DFT results

Within r2SCAN, the strontium ruthenium hydride Sr$_2$RuH$_5$ (space group P4/mmm) is found to have a ΔH$_f$ of -0.56 eV atom⁻¹.
Cl$_6$KTeTl (space group P312) (start: HSE06) was studied in G₀W₀@HSE06, where its minimum direct energy gap E$_g$ from HSE06-based G₀W₀ equals 4.67 eV and its smallest vertical gap relative to the band gap E$_g$, both from HSE06-based G₀W₀ equals 0.51 eV.
Within r2SCAN, the Fe-Sn compound Fe$_5$Sn (space group F-43m) is found to have a crystal density of 8.27 g/cm³, an energy relative to competing phases of 139 meV atom⁻¹, an E$_{coh}$ of 4.29 eV atom⁻¹ and a DOS(E$_F$) of 0.50 per eV per atom.
Within PBE, the Li-Sr-Pt compound LiSr$_2$Pt (space group Fm-3m) is found to have an average volume per atom of 27.5 Å^3/atom.
Within r2SCAN, the cesium yttrium fluoride Cs$_3$YF$_6$ (space group I4/mmm) is found to have a crystal density of 3.95 g/cm³, an energy relative to competing phases of 82 meV atom⁻¹ and an E$_{coh}$ of 4.64 eV atom⁻¹.
Within r²SCAN+rVV10, ClLaSe (space group Pnma) is found to have a crystal density of 5.59 g/cm³, an energy relative to competing phases of -26 meV atom⁻¹ and an E$_{coh}$ of 5.36 eV atom⁻¹.
the Ti-Mo-Al compound Ti$_4$MoAl$_5$ (space group P4/m) was studied in r2SCAN, where its average volume per atom equals 15.8 Å^3/atom.
In experiments on SbOF (Pnma), the volume is 16.62 Å³/atom (diffraction). Within PBE, SbOF (space group Pmn21) is found to have an average volume per atom of 17.0 Å^3/atom.
Ca2YNbO6 (space group R3) was studied in r2SCAN, where its ion-clamped dielectric constant (r²SCAN) equals 3.90.
Within r²SCAN+U, the lithium thallium manganese fluoride LiTl$_9$Mn$_3$F$_{24}$ (space group R3m) is found to have a ΔH$_f$ of -2.30 eV atom⁻¹.
Within r²SCAN+rVV10, LaAg2BiTe4 (space group P2/m) is found to have a ΔH$_f$ of -0.63 eV atom⁻¹.
Within r2SCAN, ordered In$_{0.5}$Al$_{0.5}$F$_3$ (space group P2$_1$/c) is found to have a crystal density of 4.12 g/cm³, an energy relative to competing phases of 3 meV atom⁻¹ and an E$_{coh}$ of 4.74 eV atom⁻¹.
Within r2SCAN, magnesium carbodiimide (space group P6$_3$/mmc) is found to have a crystal density of 2.46 g/cm³, an energy relative to competing phases of -316 meV atom⁻¹ and an E$_{coh}$ of 5.48 eV atom⁻¹.
Within r2SCAN, the barium gold phosphide Ba$_2$AuP (space group Fm-3m) is found to have an average volume per atom of 30.6 Å^3/atom.
the Ca-Pd-In compound CaPdIn (space group Pnma) was studied in r²SCAN+rVV10, where its magnetization M equals 0.00 μ_B/atom.
the yttrium osmium carbide Y$_2$OsC$_2$ (space group Pnma) was studied in r2SCAN, where its ΔH$_f$ equals -0.50 eV atom⁻¹.
Zr5PbBi2 (space group Ama2) was studied in r2SCAN, where its average volume per atom equals 23.7 Å^3/atom.
Experimentally, NaOH (Cmcm) has a density of 2.03 g/cm³ and a cohesive energy of 999.75 kJ/mol, or 3.4539 eV per atom (enthalpy of atomisation at 298.15 K). caustic soda (space group P2$_1$3) was studied in r²SCAN+rVV10, where its crystal density equals 2.25 g/cm³, its energy relative to competing phases equals 40 meV atom⁻¹ and its E$_{coh}$ equals 3.54 eV atom⁻¹.
As measured, FeB (Pnma) has a volume of 8.23 Å³/atom (300 K, diffraction). Within LDA, FeB (space group I41/amd) is found to have an average volume per atom of 7.6 Å^3/atom.
Within r²SCAN+rVV10, perovskite rubidium copper trifluoride (space group I4/mcm) is found to have a crystal density of 4.94 g/cm³, an energy relative to competing phases of -48 meV atom⁻¹ and an E$_{coh}$ of 3.95 eV atom⁻¹.
delta-lithium aluminium oxide was studied in AFQMC on cohesion (against r²SCAN), where its cohesive energy correction ΔE$_{coh}$ from AFQMC equals 0.03 eV atom⁻¹.
Within G₀W₀@r²SCAN (with r²SCAN's spin-orbit coupling added), P$_2$S$_8$Sr$_3$ (space group P-3m1) is found to have a calculated lowest direct G₀W₀ quasiparticle gap including SOC of 3.37 eV and a lowest direct bandgap relative to the fundamental bandgap (one-shot GW with spin-orbit interaction) of 0.00 eV.
the zinc manganese titanium oxide ZnMnTiO$_4$ (space group Imma) was studied in r²SCAN+U, where its magnetization M equals 0.00 μ_B/atom.
the nickel manganese rhodium oxide NiMnRh$_2$O$_6$ (space group R3) was studied in r²SCAN+U, where its ΔH$_f$ equals -1.31 eV atom⁻¹.
the rubidium tungsten fluoride RbWF$_7$ (space group R3m) was studied in PBE, where its calculated E$_g$ (direct) equals 4.37 eV.
the cesium beryllium niobium oxide CsBeNbO$_4$ (space group P6$_3$) was studied in HSE06, where its calculated E$_g$ (direct) equals 6.16 eV.
Within r²SCAN+U, Fr2Fe2U3O13 (space group R-3m) is found to have a maximum atomic magnetic moment μ$_{max}$ of 3.66 Bohr magnetons, a volume magnetization μ$_{0M}$ of 0.00 T and an E(lowest non-FM order) − E(FM) of -129 meV per magnetic atom.
the potassium silver gold sulfide KAgAu$_2$S$_2$ (space group P-3m1) was studied in r2SCAN, where its ΔH$_f$ equals -0.49 eV atom⁻¹.
In experiments on CaMgSi2O6 (C2/c), the volume is 10.93 Å³/atom (10 K, diffraction). diopside (CaMgSi2O6) (space group C2/c) was studied in PBE, where its average volume per atom equals 11.4 Å^3/atom.
Cs$_6$NaSbTe (space group P-6) was studied in PBE, where its average volume per atom equals 61.7 Å^3/atom.
Within r2SCAN, N$_2$NaO$_2$Sc$_3$ (space group R-3m) is found to have a ΔH$_f$ of -2.65 eV atom⁻¹.
ordered CuI$_{0.5}$Br$_{0.5}$ (space group P4/nmm) was studied in r²SCAN+rVV10, where its ΔH$_f$ equals -0.23 eV atom⁻¹.